First-principles data

1. silver thiophosphate (Ag3PS4) [I-42m], (001) slab: r2SCAN meta-GGA surface energy per unit area 0.27 J m-2
2. In2P2O7 [P2_1/c]: G₀W₀@r2SCAN calculated minimum direct G0W0 band gap without excitonic effects 6.37 eV
3. rubidium peroxide (Rb2O2) [Immm], carriers: electrons: a model fitted to full electron-phonon transport (PBEsol, on bands fitted to HSE06's) peak directionally averaged thermoelectric power factor for electrons, predicted by a model fit to full matrix elements 2.3 μW/(cm K²)
4. Ti3Pt2CuO [Fd-3m]: DFT (PBEsol) bulk modulus K 219 GPa
5. mercury indium sulfide (HgIn2S4) [R-3m]: HSE06+D3 calculated direct gap E_g^dir 0.80 eV, ρ_calc 5.52 g/cc, formation energy with respect to competing phases 134 meV atom⁻¹ [experiment: HgIn2S4 (spinel, Fd-3m): density 5.79 g/cm³; HgIn2S4 (Fd-3m): smallest direct gap 1.75 eV (optical reflection)]
6. K2Mg3Te4 [Pm]: r2SCAN+rVV10 ΔE_f -1.15 eV per atom
7. Pb4PoTe3 [Pm-3m]: r2SCAN+rVV10 ρ_calc 8.51 g/cc, formation energy with respect to competing phases 3 meV atom⁻¹, atomization energy per atom 3.22 eV per atom
8. ScInSe2 [R-3m]: an optimally tuned hybrid (PBE-based) optimally tuned short-range exact-exchange fraction 27.2 %, quadratic spread of the Wannier function used to tune the functional 2.86 Å²
9. Bi3Rh3O11 [Pn-3]: r2SCAN meta-GGA ΔE_f -1.11 eV per atom
10. Ac2OTe4 [Amm2]: vdW-DF3-opt2 ρ_calc 7.60 g/cc, formation energy with respect to competing phases 59 meV atom⁻¹, total DOS at the Fermi energy 0.18 per eV per atom
11. LiNi12O13 [R-3]: r2SCAN meta-GGA magnetic moment per atom 0.00 μ_B/atom
12. Na2TaNbO4 [P-6m2]: HSE06 hybrid DFT calculated direct gap E_g^dir 2.12 eV
13. LiVRuSi [P4/nmm]: r2SCAN meta-GGA bulk modulus K 78 GPa
14. Fe5O6 [P21/c]: r2SCAN+U elastic shear modulus 56 GPa, elastic modulus (E) 152 GPa
15. TiNb2C3 [Immm], (103) surface: r2SCAN meta-GGA electron work function 3.63 eV
16. YSb3Se6 [P2_1/m]: r2SCAN meta-GGA elastic shear modulus 13 GPa, elastic modulus (E) 33 GPa
17. Ni2GaSi2 [P6_3/mmc]: r2SCAN meta-GGA ρ_calc 6.02 g/cc, atomization energy per atom 4.65 eV per atom, total DOS at the Fermi energy 0.347 per eV per atom
18. LiGa3Al6SnAs10 [R3m]: HSE06 hybrid DFT calculated direct gap E_g^dir 1.91 eV
19. La2Bi2Ti2O3 [I4/mmm], double counting: following, kelvin: 600: r2SCAN+DMFT at 600 K smaller of the magnetic-ion shares of the valence and conduction band edge states in DMFT, taken as 0 when no gap exists or a wide band sets it 0.00 %
20. Zn3AsP [Pmm2]: r2SCAN+rVV10 ΔE_f -0.17 eV per atom
21. Ba2AuP [Fm-3m]: r2SCANh calculated direct gap E_g^dir 1.50 eV, ρ_calc 6.82 g/cc, formation energy with respect to competing phases 44 meV atom⁻¹
22. RuTeSe [Pca21]: optB86b-vdW magnetic moment per atom 0.00 μ_B/atom
23. Ba2TaVO6 [I4/mmm]: r2SCAN+U ρ_calc 7.52 g/cc, formation energy with respect to competing phases -14 meV atom⁻¹
24. Ge3Ir2S3 [R-3], (4-3-11) surface: r2SCAN+rVV10 (remark: may be polar) surface energy per unit area 1.32 J m-2
25. CsTaAs2(100) surface [I-42d]: r2SCAN meta-GGA surface energy per unit area 0.71 J m-2
26. tricalcium tungstate (Ca3WO6) [R3], temperature: 300: r2SCAN+U lattice thermal conductivity along the most conductive direction at 300 K (BTE, r2SCAN+U) 5.16 W/m-K, average κ_L at 300 K without isotope scattering (r2SCAN+U, phonon BTE) 4.79 W/m-K, four-phonon scattering fraction for heat-carrying modes at 300 K from the Boltzmann transport equation with r2SCAN+U 3.8 %, r2SCAN+U BTE phonon MFP at 50% thermal conductivity accumulation at 300 K 46.4 nm, lattice thermal conductivity along the a axis at 300 K from the Boltzmann transport equation with r2SCAN+U 5.16 W/m-K, b-axis lattice thermal conductivity κ_l at T = 300 K from Boltzmann transport theory at the r²SCAN+U level 5.16 W/m-K
27. Pb3SbTe2 [Immm]: r2SCAN+rVV10 atomic volume 33.0 A^3/atom
28. CaNd3Te4(001) surface [I4/mmm]: r2SCAN meta-GGA surface energy per unit area 0.43 J m-2
29. SmNiC2 [Amm2]: DFT (PBEsol) electrical resistivity at 300 K 66.5 uOhm cm
30. Ba2AgP [Fm-3m], temperature: 600, bands: hse06, carriers: holes, doping: 19: perturbation theory (r2SCAN) optical dielectric constant (AMSET input) 19.4
31. Te8Se [C2]: r2SCAN meta-GGA atomic volume 35.7 A^3/atom
32. ZrTi [Pmma]: DFT (PBEsol) bulk modulus K 106 GPa [experiment: ZrTi (alloy, P63/mmc): bulk modulus 93.4 GPa (298 K, ultrasonic sound velocities)]